{"formula": "ScSiBi4", "sg": "P-1", "xc": "r²SCAN+rVV10", "theoretical energy band gap [eV]": 0.0}
{"formula": "YMgAsS", "sg": "P3m1", "xc": "HSE", "theoretical energy band gap [eV]": 2.0}
{"formula": "cuprous phosphide (Cu3P)", "sg": "I-4", "xc": "r²SCAN+rVV10", "theoretical energy band gap [eV]": 0.0}
{"formula": "trititanium pentaoxide (Ti3O5)", "sg": "Cm", "experiment": "Ti3O5 (C2/m): band gap 0.14 eV", "xc": "r²SCAN+U", "theoretical energy band gap [eV]": 0.6}
{"formula": "Co2Pt3", "sg": "P4132", "xc": "r²SCAN", "theoretical energy band gap [eV]": 0.0}
{"formula": "magnesium dimolybdate (MgMo2O7)", "sg": "P-1", "xc": "HSE", "theoretical energy band gap [eV]": 3.7}
{"formula": "GaCl3", "sg": "R-3c", "xc": "HSE", "theoretical energy band gap [eV]": 3.0}
{"formula": "trilithium hexafluoroaluminate (Li3AlF6)", "sg": "Pm-3n", "xc": "r²SCAN0", "theoretical energy band gap [eV]": 11.0}